{"formula": "Cu1.5Ag1.5PSe4", "sg": "No. 31", "case": "configurationally random alloy", "xc": "DFT (r2SCAN)", "ΔEf [eV atom⁻¹]": -0.17}
{"formula": "ordered MgSiAs1.5P0.5", "sg": "No. 5", "xc": "DFT (r2SCAN)", "ΔEf [eV atom⁻¹]": -0.45}
{"formula": "GexCd1−xSe (x = 0.625)", "sg": "No. 62", "case": "configurationally random alloy", "xc": "r²SCAN+rVV10", "remark": "The cell didn't keep the structure that is given, since its atoms moved up to 3.0 Å from their sites and it was strained by 4%, so its values are those of a distorted form", "ΔEf [eV atom⁻¹]": -0.30}
{"formula": "GaTe0.114S0.886", "sg": "P63/mmc", "case": "random alloy", "xc": "r²SCAN+rVV10", "remark": "The cell didn't keep the structure that is given, since the atoms of one kind of site moved 0.13 Å together, so its values are those of a distorted form", "ΔEf [eV atom⁻¹]": -0.72}
{"formula": "indium monotelluride", "sg": "No. 12", "measured": "InTe (I4/mcm): formation enthalpy -17.2 kcal/mol (298 K)", "xc": "r²SCAN+rVV10", "ΔEf [eV atom⁻¹]": -0.43}
{"formula": "hocartite (Ag2FeSnS4)", "measured": "formation enthalpy -345.3 kJ/mol (powder, 298 K, solid-state EMF at 450-514 K)", "xc": "DFT (r2SCAN)", "ΔEf [eV atom⁻¹]": -0.38}
{"formula": "CaPtSi3", "sg": "I4mm", "xc": "DFT (r2SCAN)", "ΔEf [eV atom⁻¹]": -0.68}
{"formula": "TaFeAs", "sg": "No. 62", "xc": "DFT (r2SCAN)", "ΔEf [eV atom⁻¹]": -0.26}
{"formula": "Ti3GaC2 MAX phase", "xc": "DFT (r2SCAN)", "ΔEf [eV atom⁻¹]": -0.93}
{"formula": "Ti1.25Sc3.75Ge4", "sg": "Pnma", "case": "random alloy", "xc": "DFT (r2SCAN)", "remark": "The cell didn't keep the structure that is given, since it was strained by 7%, so its values are those of a distorted form", "ΔEf [eV atom⁻¹]": -0.86}
{"formula": "Sc3InN0.75C0.25", "sg": "No. 221", "case": "configurationally random alloy", "xc": "DFT (r2SCAN)", "ΔEf [eV atom⁻¹]": -1.16}
{"formula": "HfNb2Te6", "sg": "No. 12", "xc": "r²SCAN+rVV10", "ΔEf [eV atom⁻¹]": -0.62}
{"formula": "MoxCr1−xP4 (x = 0.25)", "sg": "No. 15", "case": "configurationally random alloy", "xc": "DFT (r2SCAN)", "ΔEf [eV atom⁻¹]": -0.33}
{"formula": "Nb2GaC", "sg": "R3m", "xc": "DFT (r2SCAN)", "ΔEf [eV atom⁻¹]": -0.60}
{"formula": "vanadium dioxide", "sg": "No. 61", "measured": "VO2 (alpha, monoclinic, P21/c): formation enthalpy -717.6 kJ/mol (298 K)", "xc": "DFT (r2SCAN)", "ΔEf [eV atom⁻¹]": -2.62}
{"formula": "HgxPb1−xTe (x = 0.879)", "sg": "No. 216", "case": "configurationally random alloy", "xc": "r²SCAN+rVV10", "remark": "The cell didn't keep the structure that is given, since its atoms moved up to 1.2 Å from their sites and it was strained by 5%, so its values are those of a distorted form; The semilocal gap was 0.21 eV narrower at other k-points than at the end members' valleys, so the gap is too wide by about that", "ΔEf [eV atom⁻¹]": -0.16}
{"formula": "Y3.75Sc1.25Ge3", "sg": "No. 193", "case": "configurationally random alloy", "xc": "DFT (r2SCAN)", "ΔEf [eV atom⁻¹]": -0.90}
{"formula": "LaxMg1−xCoGe (x = 0.25)", "sg": "No. 129", "case": "configurationally random alloy", "xc": "DFT (r2SCAN)", "ΔEf [eV atom⁻¹]": -0.28}
{"formula": "SrHf0.75Sn0.25O3", "sg": "I4/mcm", "case": "random alloy", "xc": "DFT (r2SCAN)", "remark": "The cell didn't keep the structure that is given, since the atoms of one kind of site moved 0.32 Å together, so its values are those of a distorted form", "ΔEf [eV atom⁻¹]": -3.36}
{"formula": "PdTe1−xSbx (x = 0.5)", "sg": "No. 194", "case": "configurationally random alloy", "xc": "DFT (r2SCAN)", "ΔEf [eV atom⁻¹]": -0.39}
{"formula": "iridarsenite (iridium diarsenide)", "xc": "DFT (r2SCAN)", "ΔEf [eV atom⁻¹]": -0.56}
{"formula": "Ag1−xRhx (x = 0.746)", "sg": "No. 225", "case": "configurationally random alloy", "xc": "DFT (r2SCAN)", "ΔEf [eV atom⁻¹]": 0.19}
{"formula": "beta-hafnium molybdate", "sg": "No. 15", "xc": "DFT (r2SCAN)", "ΔEf [eV atom⁻¹]": -2.55}
{"formula": "Ti5Ge0.75Si2.25", "sg": "No. 193", "case": "configurationally random alloy", "xc": "DFT (r2SCAN)", "ΔEf [eV atom⁻¹]": -0.79}